DFT results

- K5AgO2Se (P4/mmm): r2SCAN+rVV10 elongation of the equilibrium shape 1.41, flatness of the equilibrium shape 1, share of the equilibrium shape on its main form of face 67 %, mean surface energy of the equilibrium shape 0.36 J/m², formation energy of a 5 nm particle -1.084 eV per atom, sphericity of the equilibrium shape 0.862
- SrHgSiS4 (Ama2): an estimate of Ce³⁺'s light (PBEsol ΔSCF and a learned potential's force constants) estimated Stokes shift of Ce³⁺ 0.33 eV, estimated width of each of Ce³⁺'s two emission bands at 300 K 224 meV
- cobalt scandium tungsten oxide (CoSc7W12O48) (P1): r²SCAN volume 17.8 Å³/atom
- titanium germanide (Ti3Ge) (P4_2/n), (110) slab: RPBE adsorption energy of N by RPBE -1.80 eV
- LiCaAs (F-43m): derived from HSE06, and from the study of doping limits (r2SCAN, against HSE06's band edges) span between the two doping limits -1.53 eV
- silver oxide (Ag3O4) (P2_1/c): r²SCAN calculated band gap 0.00 eV
- La-Mg-Ag compound LaMg2Ag4 (I4/mmm): r²SCAN formation energy -0.27 eV/atom
- bismuth scandium oxide (BiScO3) (R3c): HSE calculated least direct gap 4.33 eV, calculated band gap with spin-orbit coupling 3.79 eV
- (110)-oriented TlSe-type TlInSe2 surface: HSE06, as a correction to r2SCAN+rVV10 (remark: about 1.2 eV more on a face of like energy) ionisation energy by HSE06 at the most stable face 4.54 eV, electron affinity by HSE06 3.44 eV
- Cu8Mg4Ge4NTe15 (Cm): HSEsol volume 26.2 Å³/atom
- (001)-oriented arsenopyrite-type RhSb2 surface: r²SCAN work function 4.63 eV
- YAP (YAlO3): evGW0 calculated band gap 8.67 eV
- ordered Mg0.5Cd0.5GeP2 (I-4): HSE calculated band gap 2.14 eV
- Hf-V-Fe-Al compound Hf2VFeAl2 (Cmcm): r²SCAN largest atomic moment 2.47 μB, magnetisation 0.03 T, size of the spin polarisation at Fermi level 1 %
- cesium bismuth oxide (CsBiO2) (C2/c), (010) slab: r²SCAN surface energy 0.14 J/m2
- VTe4 (P4/mcc), interstitial H: r2SCAN+rVV10 binding energy of one added H atom -0.77 eV, volume that one added H atom takes up 4.4 Å³, change of the cell's net moment with one H atom added 3 μB